Calculated properties

[r²SCAN+D3(BJ)-ATM] Ba2ZnO2ClBr (I4mm): mean atomic volume = 21.1 Å3/atom
[LDA] V2BiYO8 (I-4m2): mixing enthalpy with respect to I41/amd BiVO4 and I41/amd YVO4 = 6.084 meV/atom
[r2SCAN] Ac4N2Te3 (C2/m): ΔHf = -1.81 eV per atom
[r2SCAN] WGe (P213) (remark: without LO-TO splitting): top zone-centre optical mode = 296 1/cm
[HSE06] TaNbAsBi (Pc): ΔHf = -0.11 eV per atom
[LDA] BiAu2Cs4Sb (Amm2): CBM effective mass = 0.40 m₀
[HSE06] In4GeSb2S (I-42m): calculated minimum direct band gap = 0.251 eV
[HSE06] wolframite-type nickel(II) molybdate, under biaxial strain of -1% in the (001) plane (remark: not the ground state): maximum local spin moment = 1.740 Bohr magnetons, E_strain = 1.873 meV/atom, ⟨σ∥⟩ (tension positive) = -2.862 GPa [measured: unstrained NiMoO4 (C2/m): ordered moment 1.62 μB (for Ni, 1.5 K, neutron powder diffraction)]
[MACE-MPA-0 (machine-learned potential)] ordered Ta0.5Nb0.5As2 (Cm), +1.5% uniaxial deformation along [001]: mean atomic volume = 18.3 Å3/atom
[r2SCAN] Ba2BiSbO6 (R-3), -2% biaxial strain in the (0001) plane (remark: doubtful: two programs disagree under PBEsol): shortest bond length from Ba to its first coordination sphere = 2.744 Å, longest Ba bond length in the first coordination shell = 2.744 Å
[HISS] Sr2CuO3 (Immm), +2% uniaxial strain along [001], other dimensions held: electronic density of states near the Fermi level (within about 0.2 eV) = 0.086 states/eV per atom, E_strain = 3.762 meV/atom, tension-positive uniaxial stress = 4.069 GPa
[PBEsol] ZnO (R3m), +4.5% uniaxial strain along [0001], other dimensions held: lowest optical phonon frequency at Γ (imaginary shown as negative) = 81.32 1/cm
[HSE06] La2AsBi (R-3m): ΔHf = -1.54 eV per atom
[r²SCAN+D3(BJ)] CdI2-type stannic selenide, +2.25% uniaxial deformation along [1-100]: E_strain = 3.992 meV/atom, tension-positive uniaxial stress = 2.146 GPa
[PBEsol] PtMoNbTi (F-43m): stiffness matrix element C44 = 87.86 GPa, Poisson's ratio (Hill) = 0.338, longitudinal wave speed cL in a polycrystal = 5.397 km s⁻¹, aggregate shear-wave velocity VS = 2.672 km s⁻¹, θD from the mean sound velocity = 356.5 K
[r²SCAN+D3(BJ)] V2S5 (P21/m): mean atomic volume = 20.1 Å3/atom
[AM05] Sr4TeSe3 (R-3m): calculated energy gap = 1.74 eV
[PET-MAD-S 1.6 (machine-learned potential)] elemental silicon-III (remark: metallic, and in good metals electrons carry most of the heat; the lattice part leaves out scattering by electrons, so may be too high): mean κ_lat (T = 300 K) = 37.24 W m⁻¹ K⁻¹, directionally averaged lattice thermal conductivity at 300 K without isotope scattering = 38.48 W m⁻¹ K⁻¹ [measured: thermal conductivity 20 W/(m K) (polycrystal, 300 K, measured total)]
[LDA] TaSi2C3 (P3m1): mean atomic volume = 11.4 Å3/atom
[r2SCAN] Ca2SiF8 (C2/m): ΔHf = -3.88 eV per atom
[PET-OMat-S (machine-learned potential)] PbIrRuO6 (P312), at 8 gigapascals (remark: without LO-TO splitting): top zone-centre optical mode = 601 1/cm
[r2SCAN] thortveitite-type Sc2Ge2O7 (C2/m), -0.75% biaxial strain in the (100) plane: mean atomic volume = 12.4 Å3/atom
[r2SCAN] Li2NaN9 (C2/m): static dielectric constant = 8.5
[r²SCAN+SOC] RuLa (Pm-3m) (remark: doubtful): average Fermi velocity = 6.653 10⁵ m/s
[PBEsol] Co2Nb (Fd-3m): electronic density of states near the Fermi level (within about 0.4 eV) = 1.519 states/eV per atom
[BLYP] CaCuGa6 (P4/mmm) (remark: doubtful: it includes the strain energy of another functional's geometry): ΔHf = -0.17 eV per atom
[GFN1-xTB (tight binding)] Al3PAs2 (P6_3mc): G_Hill = 31.04 GPa, Hill-averaged Young's modulus = 80.89 GPa, stiffness matrix element C11 = 113.8 GPa, stiffness matrix element C12 = 52.94 GPa, stiffness matrix element C13 = 36.18 GPa, stiffness matrix element C33 = 136.9 GPa
[r2SCAN] AlPd2 (I4/mmm): resistivity ρ at 300 K = 5.2 μΩ-cm
[RS-DDH] K2CdThS4 (P2/m): calculated energy gap = 3.45 eV
[PBEsol] NbCuO3 (C2/m), under biaxial strain of +1% in the (001) plane (remark: without LO-TO splitting): top zone-centre optical mode = 882 1/cm
[HISS] ordered Ta1.5Nb0.5W (P4/mmm) (remark: without LO-TO splitting): top zone-centre optical mode = 207 1/cm
[PBEsol] Al2AgZn (P4/mmm): lowest optical phonon frequency at Γ (imaginary shown as negative) = 47.08 1/cm